First-principles data

## AuAg₄Pd₄ (I4/mmm, tetragonal)
DFT (r2SCAN) results
volume: 16.2 Å^3/atom

## Ni₂Co (P2₁/m, monoclinic)
DFT (r2SCAN) results
volume: 10.6 Å^3/atom

## P₂Se (Pm, monoclinic)
r2SCAN+rVV10 results
volume: 24.4 Å^3/atom

## C₁₄H₁₉NO₄S (P2₁, monoclinic)
r2SCAN+rVV10 results
volume: 8.8 Å^3/atom

## CaSr₄Si₃ (I4/mcm, tetragonal)
DFT (r2SCAN) results
volume: 31.4 Å^3/atom

## Ni3OF5 (P21)
r2SCAN+U results
volume: 11.0 Å^3/atom

## Tb2ReC2 (Pnma)
DFT (r2SCAN) results
volume: 16.7 Å^3/atom

## Sc3RhGa3Si2 (P-62m)
DFT (r2SCAN) results
volume: 16.8 Å^3/atom

## CrVP₂ (P3̄m1, trigonal)
DFT (r2SCAN) results
volume: 14.2 Å^3/atom

## NiTbB₄ (I4/mmm, tetragonal)
DFT (r2SCAN) results
volume: 10.0 Å^3/atom

## UCe₃N₆ (R3̄, rhombohedral)
DFT (r2SCAN) results
volume: 16.1 Å^3/atom

## schuetteite (Hg₃O₆S) (P3₁, trigonal)
DFT (r2SCAN) results
volume: 14.7 Å^3/atom
measured: volume 14.37 Å³/atom (diffraction)

## IrLi₆NaO₆ (C2/m, monoclinic)
DFT (r2SCAN) results
volume: 9.2 Å^3/atom

## Ga₂Au₈Cu (C2/m, monoclinic)
DFT (r2SCAN) results
volume: 18.0 Å^3/atom

## Rb₂SeCl₆ (Fm3̄m, cubic)
r2SCAN+rVV10 results
volume: 27.1 Å^3/atom
measured: volume 27.59 Å³/atom (diffraction)

## Mg₆CaSr₂ (P6/mmm, hexagonal)
DFT (r2SCAN) results
volume: 31.5 Å^3/atom

## NbZrGe (Pnma, orthorhombic)
DFT (r2SCAN) results
volume: 18.6 Å^3/atom

## Ni₈Co₃ (C2/m, monoclinic)
DFT (r2SCAN) results
volume: 10.6 Å^3/atom

## Ag₂KAsCl₆ (R3, rhombohedral)
r2SCAN+rVV10 results
volume: 25.6 Å^3/atom

## AgSbO₃ (C2/m, monoclinic)
DFT (r2SCAN) results
volume: 14.1 Å^3/atom
measured: AgSbO3 (Fd-3m): volume 13.44 Å³/atom (298 K, diffraction)

## WTaSi (Pnma, orthorhombic)
DFT (r2SCAN) results
volume: 15.4 Å^3/atom

## K2Sr2TeO6 (C2/m)
DFT (r2SCAN) results
volume: 18.2 Å^3/atom

## ScCs₃Sb₂Te₆ (C2/m, monoclinic)
r2SCAN+rVV10 results
volume: 37.8 Å^3/atom

## AgPtPdY (Pmmm, orthorhombic)
DFT (r2SCAN) results
volume: 17.9 Å^3/atom

## Rh₅Ni₄ (I4/mmm, tetragonal)
DFT (r2SCAN) results
volume: 12.6 Å^3/atom

## Zr₆P₂N (C2/m, monoclinic)
DFT (r2SCAN) results
volume: 17.9 Å^3/atom

## Li2FeP2O7 (C2/c)
r2SCAN+U results
volume: 12.7 Å^3/atom

## Mn₈La₇BaO₂₄ (Pm3̄m, cubic)
r2SCAN+U results
volume: 11.9 Å^3/atom

## Mg₃Y₅ (P4/mmm, tetragonal)
DFT (r2SCAN) results
volume: 29.4 Å^3/atom

## Ga₃Zn₄Ba₂Si (P4̄m2, tetragonal)
DFT (r2SCAN) results
volume: 21.6 Å^3/atom

## V₃Ta₃C (Fd3̄m, cubic)
DFT (r2SCAN) results
volume: 14.2 Å^3/atom

## In₄PtRhSc₂ (Amm2, orthorhombic)
DFT (r2SCAN) results
volume: 20.4 Å^3/atom